MoSi2-type PdTi2 in I4/mmm, tetragonal / DFT (r2SCAN) / volume 16.0 Å³ per atom [experiment: volume 16.00 Å³/atom (diffraction)]
Y4AuZn in P4/mmm / DFT (r2SCAN) / volume 26.9 Å³ per atom
monoclinic Bi6CaIn3Sr2 in C2/m, monoclinic / PET-OMat-S (machine-learned potential) / volume 31.5 Å³ per atom
rhombohedral HgS4SeZn4 in R3m, rhombohedral / PET-OMAD-S (machine-learned potential) / volume 20.9 Å³ per atom
rhombohedral Mo2V3 in R-3m, rhombohedral, uniaxially strained by -1.5% along [0001] / DFT (PBEsol) / volume 13.8 Å³ per atom
orthorhombic As4BaCo2Rh2Sr in C222, orthorhombic / r2SCAN+rVV10 / volume 19.5 Å³ per atom
orthorhombic Mo3Nb5 in Pmm2, orthorhombic / DFT (PBEsol) / volume 16.6 Å³ per atom
tetragonal Au2CuInSb2 in P-4m2, tetragonal / DFT (PBEsol) / volume 22.3 Å³ per atom
monoclinic Pb3S2Se in C2/c, monoclinic / DFT (PBEsol) / volume 26.6 Å³ per atom
orthorhombic Ba2CuO3 in Immm, orthorhombic, uniaxially strained by -0.5% along [001] / PET-MAD-S 1.6 (machine-learned potential) / volume 17.0 Å³ per atom
orthorhombic IrRhVZn in Imm2, orthorhombic / vdW-DF2 / volume 14.9 Å³ per atom
tetragonal BaMg2P2 in I4/mmm, tetragonal / DFT (r2SCAN) / volume 24.0 Å³ per atom
CuScTe2 in I-42d / DFT (PBEsol) / volume 29.4 Å³ per atom
rhombohedral ordered In0.625Al0.375P in R3m, rhombohedral / DFT (r2SCAN) / volume 23.7 Å³ per atom
tetragonal AsF5K2 in I4mm, tetragonal / DFT (LDA) / volume 15.3 Å³ per atom
chalcopyrite P2SiZn / DFT (PBEsol) / volume 18.7 Å³ per atom
orthorhombic Ge2Pb3Se2Te3 in Imm2, orthorhombic / r2SCAN+rVV10 / volume 29.7 Å³ per atom
Mg2Pd3Si in R-3m / SevenNet-l3i5 (machine-learned potential) / volume 16.3 Å³ per atom
trigonal KRhSe2 in P-3m1, trigonal / DFT (r2SCAN) / volume 23.1 Å³ per atom
tetragonal BiHfZn in P4/nmm, tetragonal / hybrid DFT (HSE06) / volume 22.5 Å³ per atom
MgAl2S4 in R-3m / PET-OMat-S+D3(BJ) (machine-learned potential) / volume 20.2 Å³ per atom [experiment: MgAl2S4 (Pnma): volume 19.10 Å³/atom (diffraction)]
Al4P2AsSb in Amm2, -1.5% biaxial strain in the (001) plane / rSCAN / volume 22.7 Å³ per atom
Hf2PdH2 in I4/mmm / DFT (PBEsol) / volume 12.2 Å³ per atom
tetragonal LaO8V2Y in I-4, tetragonal / optB86b-vdW / volume 12.6 Å³ per atom
tetragonal NbO4Sr2 in I4/mmm, tetragonal / r2SCAN+SOC / volume 14.6 Å³ per atom
tetragonal CuGaHg2S4 in I-4, tetragonal / PET-OMAD-S (machine-learned potential) / volume 21.5 Å³ per atom
stannite-type Cu2HgS4Sn, uniaxially strained by +1% along [110] / HISS / volume 21.4 Å³ per atom
tetragonal IrMo in P4/mmm, tetragonal / MACE-MPA-0 (machine-learned potential) / volume 15.0 Å³ per atom [experiment: IrMo (Pmma): volume 14.64 Å³/atom (diffraction)]
orthorhombic BaO10Si2Sr5 in Fmm2, orthorhombic, -2.4% (001) biaxial strain / DFT (PBEsol) / volume 14.1 Å³ per atom
half-Heusler BiHfIr / MACE-MPA-0 (machine-learned potential) / volume 22.6 Å³ per atom
tetragonal Co3VZn2 in P4/mmm, tetragonal / DFT (r2SCAN) / volume 11.4 Å³ per atom
Co4Rh in I4/m, -1% biaxial strain in the (001) plane / DFT (r2SCAN) / volume 11.6 Å³ per atom